At the PBEsol level, rock-salt magnesium selenide shows an isotropic shear modulus μ (Hill approximation) of 44.55 GPa, a Young's modulus E in the Hill approximation of 109.0 GPa, an elastic stiffness constant C$_{11}$ of 127.8 GPa, an elastic stiffness constant C$_{12}$ of 34.34 GPa, an elastic stiffness constant C$_{44}$ of 43.14 GPa and an ω$_{max}$(Γ) of the simulation cell of 223.0 cm⁻¹. At the PBEsol level, B19 WIr (+1.5% biaxial strain in the (001) plane) shows a N(E) within ~0.2 eV of E$_{F}$ of 0.606 states/eV per atom, a ⟨v$_{F}$⟩ of 5.850 10⁵ m/s, a ħω_p (directional average) of 6.513 eV, a directionally averaged resistivity–mean free path product of 7.678 10⁻¹⁶ Ω m², a strain energy of 15.18 meV per atom and an average in-plane stress (tensile positive) of 10.78 GPa. At the LDA (VWN) level, face-centered cubic iridium shows a N(E) within ~0.4 eV of E$_{F}$ of 0.939 states/eV per atom. According to LDA, TiSi$_{3}$C$_{4}$ (P$\bar{4}$m2, No. 115) (-1% biaxial strain in the (001) plane) has a m$_{h}$* (harmonic average over directions) of 0.647 m_0. At the PBEsol on HSE06 bands + SOC level, ZnTe (F-43m) (+3% uniaxial strain along [111]) shows a 300 K electron mobility averaged over x, y and z of 1350 cm² V⁻¹ s⁻¹, a μ$_{n}$ (∥ stress, 300 K) of 1422 cm² V⁻¹ s⁻¹, a μ$_{n}$ (⊥ stress, avg., 300 K) of 1313 cm² V⁻¹ s⁻¹, a μ$_{h}$ (300 K, directional average) of 255.4 cm² V⁻¹ s⁻¹, a μ$_{h}$ along the stress axis at 300 K of 101.2 cm² V⁻¹ s⁻¹ and a μ$_{p}$ (⊥ stress, avg., 300 K) of 332.5 cm² V⁻¹ s⁻¹. When unstrained ZnTe (F-43m) is measured, the hole mobility is 100 cm²/(V s) (298 K). When unstrained ZnTe (zincblende, F-43m) is measured, the electron mobility is 340 cm²/(V s) (300 K, intrinsic). According to PBEsol, fluorite-type lutetium dihydride (Fm$\bar{3}$m, No. 225) has a ρ of 9.645 g/cm^3, a mean NN distance of 2.147 Å, a lattice parameter along the a axis of 4.958 Å and an average nearest-neighbor distance at the 8-coordinate Lu site of 2.147 Å. Experiment gives it a density of 9.22 g/cm³ (fluorite) and a = 5.033 Å (fluorite type). According to PBEsol+D3(BJ), NaInO2 (R-3m) (remark: doubtful) has a m$_{h}$* (harmonic average over directions) of 1.402 m_0. According to PET-OMAD-S (machine-learned potential), antifluorite lithium telluride has an isotropic shear modulus μ (Hill approximation) of 15.36 GPa, a Young's modulus E in the Hill approximation of 38.85 GPa, an elastic stiffness constant C$_{11}$ of 43.76 GPa, an elastic stiffness constant C$_{12}$ of 19.42 GPa, an elastic stiffness constant C$_{44}$ of 17.94 GPa and a ν$_{VRH}$ of 0.265. At the PBEsol+D3(BJ) level, zinc-blende cadmium selenide (+2.4% biaxial strain in the (111) plane, other dimensions held) shows a theoretical band gap of 0.3 eV. Experimentally, unstrained CdSe (zincblende, F-43m) has a band gap of 1.7 eV (300 K). According to PBEsol, CrB-type nickel monoboride has a ρ(300 K) of 10 uOhm cm. As measured, NiB (Cmcm) has a resistivity of 50 μΩ cm (298 K). According to PET-MAD-S 1.6 (machine-learned potential), NaIn2 (P63/mmc) has a lowest ω$_{opt}$(Γ) (< 0 if imaginary) of 53.12 cm⁻¹. According to GW (G0W0 from PBE), Ga2AlN3 (P3m1) has a theoretical E$_{g}$ (direct) of 3.609 eV. In the lab, Ga2AlN3 (alloy, P63mc) shows a band gap of 4.09 eV (film, photoluminescence peak).